Computed values

SrLaVO4 (Cmmm) by PBEsol -> volume per atom 13.1 Å^3/atom
Ca2La2Pd2CuAg (Cm) by r2SCAN -> volume per atom 25.3 Å^3/atom
CaPtSn (P213) by PBEsol -> volume per atom 25.5 Å^3/atom
CuCNTe (P63mc) by r2SCAN -> volume per atom 23.3 Å^3/atom
AuCu2Li (I-4m2) by PBEsol -> volume per atom 13.1 Å^3/atom
NaScTe2 (R-3m) by MACE-MPA-0 (machine-learned potential) -> volume per atom 29.4 Å^3/atom
La2DyAg (I4/mmm) by PBEsol -> volume per atom 29.1 Å^3/atom
Al2TiO5 (Pnnm) by rigid-ion Morse (force field) -> volume per atom 11.8 Å^3/atom
CoPt12Ni3 (P4/mmm) by MACE-MPA-0 (machine-learned potential) -> volume per atom 14.6 Å^3/atom
TaNb2Si2 (P4/mbm) by MACE-MPA-0 (machine-learned potential) -> volume per atom 15.7 Å^3/atom
Ba2YAuO6 (P4/mmm), P4/mmm-ordered, unlike-pair fraction 33% by PET-OMAD-S (machine-learned potential) -> volume per atom 15.2 Å^3/atom
ReWCr10 (P-1), (001) biaxial strain, ε = +1% by r2SCAN+rVV10 -> volume per atom 12.1 Å^3/atom
alpha-Zn3P2 (P42/nmc), +1.2% strain applied along the [001] axis by PET-OMat-S+D3(BJ) (machine-learned potential) -> volume per atom 18.0 Å^3/atom; vs experimental value: unstrained Zn3P2 (P42/nmc): volume 18.59 Å³/atom (diffraction)
TiCoCuAl (F-43m) by EAM (force field) -> volume per atom 14.1 Å^3/atom
H-phase Ti2SC by PBEsol -> volume per atom 12.1 Å^3/atom; vs experimental value: volume 12.49 Å³/atom (diffraction)
PbTiGe2O7 (C2) by PBEsol -> volume per atom 12.9 Å^3/atom